monoclinic nickel diphosphide (C2/c, No. 15) by M06-SX (remark: doubtful: the k-points may have missed a band edge, or a crossing of bands) -> calculated energy band gap 1.53 eV [observed: band gap 0.73 eV (optical absorption edge at room temperature)]